Computed values

HSE06 predicts that orthorhombic BaSi (Cmcm) has a cell volume per atom of 31.4 Å3/atom. In experiments on it, the volume is 30.97 Å³/atom (diffraction).

optB88-vdW predicts that IrRhIn2 (P4/mmm) has a cell volume per atom of 17.3 Å3/atom.

BLYP predicts that orthorhombic LaScSi<sub>2</sub> (Amm2) has a cell volume per atom of 23.5 Å3/atom.

r2SCAN gives monoclinic WTa<sub>5</sub> (P2/m) a cell volume per atom of 17.6 Å3/atom.

r2SCAN gives rhombohedral InSbSnS (R3m) a cell volume per atom of 30.9 Å3/atom.

r²SCAN0 gives monoclinic In<sub>4</sub>AsPSb<sub>2</sub> (Cm) a cell volume per atom of 30.2 Å3/atom.

SevenNet-l3i5 (machine-learned potential) gives Ni3InC (Pm-3m) a cell volume per atom of 11.6 Å3/atom.

AM05 gives hexagonal Au<sub>3</sub>Zr (P6<sub>3</sub>/mmc) a cell volume per atom of 18.1 Å3/atom.